DFT results

- RuPb in Pm-3m: DFT (PBEsol) volume 18 Å³ per atom
- tetragonal Pd2SrSiAs in I4mm, tetragonal: DFT-LDA volume 18 Å³ per atom
- tetragonal BiZn4CsAs2 in P4/mmm, tetragonal, -2% uniaxial strain along [001]: HISS volume 25 Å³ per atom
- AgCuMgSnTe4 in I-4, -1% uniaxial strain along [001]: DFT-LDA volume 30 Å³ per atom
- tetragonal RbBrF in I4/mmm, tetragonal: r2SCAN meta-GGA volume 27 Å³ per atom
- rhombohedral Ga2B5N6P in R3m, rhombohedral: HSE06 hybrid DFT volume 8 Å³ per atom
- tetragonal GaCa4Sb in P4/mmm, tetragonal: PET-MAD-S 1.6 (machine-learned potential) volume 34 Å³ per atom
- KLaZr2O6 in P4/mmm: r2SCAN meta-GGA volume 14 Å³ per atom
- BaSb2O6 in P4/mmm, -2% biaxial strain in the (001) plane: PET-OMAD-S (machine-learned potential) volume 14 Å³ per atom; vs measured: unstrained BaSb2O6 (P-31m): volume 15.59 Å³/atom (294 K, diffraction)
- tetragonal AuPtW in I4mm, tetragonal: HSE06 hybrid DFT volume 16 Å³ per atom
- orthorhombic AgNCO in Cmcm, orthorhombic: r2SCAN+D3(BJ) volume 15 Å³ per atom
- monoclinic AgCu2Ir2 in C2/m, monoclinic: HSE03 volume 14 Å³ per atom
- GaBP2 in P-4m2: PET-OMat-S (machine-learned potential) volume 16 Å³ per atom
- BaO2 in C2/m: PET-OMAD-S+D3(BJ) (machine-learned potential) volume 16 Å³ per atom; vs measured: BaO2 (I4/mmm): volume 16.33 Å³/atom (diffraction)
- orthorhombic SnGe4Si in Imm2, orthorhombic: MACE-MPA-0 (machine-learned potential) volume 25 Å³ per atom
- monoclinic InHg2CuTe4 in Cm, monoclinic: r2SCAN+SOC volume 33 Å³ per atom